Calculated properties

| formula | symmetry | system | theory | remark | result | measured |
|---|---|---|---|---|---|---|
| trigonal Si3C2Sn | #156 | - | LAK | - | density of states within about 0.2 eV of the Fermi level 0.213 states/eV per atom | - |
| tetragonal Ca3MgO4 | #123 | - | r2SCAN | - | elastic constant C33 242.1 GPa; elastic constant C44 86.38 GPa; Poisson's ratio (Hill average) 0.213; longitudinal speed of sound in a polycrystal 8.392 km/s; transverse speed of sound in a polycrystal 5.067 km/s; elastic Debye temperature 712.5 K | - |
| cubic Ge3N4 | #220 | - | r2SCAN | - | volume 11.3 Å³ per atom | - |
| α-Ti | #194 | +4.5% strain along [11-20], no Poisson relaxation | r2SCAN | - | density of states within about 0.2 eV of the Fermi level 0.965 states/eV per atom; mean Fermi velocity 3.072 10⁵ m/s | - |
| hexagonal ReB2 | #194 | at a pressure of 3 GPa | PBEsol | - | volume 8.9 Å³ per atom | ReB2 (P63/mmc) at ambient pressure: volume = 9.08 Å³/atom (diffraction) |
| CoZnSiO4 | Imma | - | LDA | - | mean electron mass 2.10 electron masses | - |
| fluorite-type SiO2 | - | - | rVV10 | - | volume 8.2 Å³ per atom | SiO2 (P3221): volume = 12.57 Å³/atom (diffraction) |
| orthorhombic SiCO4 | #20 | -2.4% strain applied along the [001] axis | PBE+D3 | - | mean electron mass 0.57 electron masses | - |
| In4PAs3 | Cm | - | rSCAN | doubtful: the gap is so narrow that the bands may be inverted | hole mass (harmonic mean over directions) 0.054 m_e | - |
| tetragonal Zr2GeSiO8 | #82 | +1.6% strain applied along the [100] axis | rigid-ion Morse (force field) | - | energy relative to the unstrained cell 3.047 meV/atom; uniaxial stress, positive in tension 5.980 GPa | - |
| akimotoite (MgSiO3) | - | -2% strain applied along the [0001] axis | r²SCAN+rVV10 | - | lowest optical phonon at the zone centre (negative if imaginary) 306.0 cm⁻¹ | - |
| monoclinic CdZn5S6 | #8 | - | PBE | - | lattice constant a 20.35 Å; lattice constant b 3.892 Å; lattice constant c 6.395 Å; density 4.141 g/cm³; mean distance to the nearest neighbour 2.370 Å; β of the conventional cell 90.07 ° | - |
| monoclinic HfSe2 | #14 | under biaxial strain of +2% in the (100) plane, other dimensions fixed | PET-OMAD-S (machine-learned potential) | - | energy relative to the unstrained cell 8.789 meV/atom; mean in-plane stress, positive in tension 3.011 GPa | - |
| CuPt-ordered InGaAs2 | R3m | - | LDA | without LO-TO splitting | top optical phonon 254 cm⁻¹ | - |
| Mo4MnSi3 | I4/mcm | - | PBE | - | largest spin moment on one atom 2.010 μB | - |
| trigonal Hg4Sn2S5Te | #156 | at a pressure of 2 GPa | PBE | - | volume 22.9 Å³ per atom | - |